Computed values

With HSE06, we obtain for Pd3Rh in Pm-3m (remark: without LO-TO splitting) a top zone-centre optical mode of 231 cm^-1. With r2SCAN, we obtain for Ga3In2N5 in I-4m2 (remark: without LO-TO splitting) a top zone-centre optical mode of 673 cm^-1. With r2SCAN, we obtain for Se4SnZn2 in I-4 (pressurized to 6 GPa) (remark: without LO-TO splitting) a top zone-centre optical mode of 267 cm^-1. Calculations on GeSiTa2V2 in P4mm with PET-MAD-S 1.6 (machine-learned potential) (remark: without LO-TO splitting) yield a top zone-centre optical mode of 413 cm^-1. Calculations on Ca2SrTe3 in P-3m1 with r2SCAN (remark: without LO-TO splitting) yield a top zone-centre optical mode of 217 cm^-1. Calculations on Pt8Zr in I4/mmm (keeping the WPt8 lattice) with PET-OMat-S (machine-learned potential) (remark: without LO-TO splitting) yield a top zone-centre optical mode of 211 cm^-1. With r2SCAN, we obtain for AsLaRh in I41md (remark: without LO-TO splitting) a top zone-centre optical mode of 243 cm^-1. Calculations on B3V in C2/m with PET-OMat-S (machine-learned potential) (remark: without LO-TO splitting) yield a top zone-centre optical mode of 871 cm^-1. With PBEsol, we obtain for beta-Cu2HgI4 in I-42m (+3% uniaxial strain along [001], other dimensions held) (remark: without LO-TO splitting) a top zone-centre optical mode of 147 cm^-1. Calculations on N5Nb4Ta in P-6m2 with HSE06 (remark: without LO-TO splitting) yield a top zone-centre optical mode of 653 cm^-1. Calculations on TiIrRhIn in I-4m2 (+1% biaxial strain in the (001) plane) with PET-OMAD-S (machine-learned potential) (remark: without LO-TO splitting) yield a top zone-centre optical mode of 228 cm^-1. Calculations on Sr2HfO4 in Pbam (+3% biaxial strain in the (001) plane) with PET-OMat-S (machine-learned potential) (remark: without LO-TO splitting) yield a top zone-centre optical mode of 584 cm^-1. With rVV10, we obtain for HfZrSe2Te2 in P-3m1 (-0.5% biaxial strain in the (0001) plane) (remark: without LO-TO splitting) a top zone-centre optical mode of 216 cm^-1. With PBEsol, we obtain for InN in P-6m2 (remark: without LO-TO splitting) a top zone-centre optical mode of 298 cm^-1. Experiment gives InN (F-43m) a highest zone-centre phonon of 457 cm⁻¹ (film, Raman scattering). Calculations on AgMgPtZr in F-43m with PBEsol (remark: without LO-TO splitting) yield a top zone-centre optical mode of 258 cm^-1. Calculations on Al3CuRu2 in Cmmm (pressurized to 5 GPa) with HSE06 (remark: without LO-TO splitting) yield a top zone-centre optical mode of 409 cm^-1. With HSE06, we obtain for CdSiN2 in I-42d (remark: without LO-TO splitting) a top zone-centre optical mode of 929 cm^-1. Calculations on NiAu4In in P4/mmm with PBEsol (remark: without LO-TO splitting) yield a top zone-centre optical mode of 200 cm^-1. With r2SCAN, we obtain for Mg2OSc6 in Fm-3m (remark: without LO-TO splitting) a top zone-centre optical mode of 358 cm^-1. With PET-MAD-S 1.6 (machine-learned potential), we obtain for MnNiTaTi in F-43m (remark: without LO-TO splitting) a top zone-centre optical mode of 256 cm^-1. With PBEsol, we obtain for AlIn3O6 in R3 (remark: without LO-TO splitting) a top zone-centre optical mode of 627 cm^-1. Calculations on AuNbZn in Cmcm with PBEsol (remark: without LO-TO splitting) yield a top zone-centre optical mode of 205 cm^-1. With SevenNet-l3i5 (machine-learned potential), we obtain for Al3Mg3O2SSb3 in Cm (keeping the Cd3Al3Sb3SO2 lattice) (remark: without LO-TO splitting) a top zone-centre optical mode of 556 cm^-1. Calculations on Cu2InNiSn8 in I4/mmm with MACE-MPA-0 (machine-learned potential) (remark: without LO-TO splitting) yield a top zone-centre optical mode of 138 cm^-1.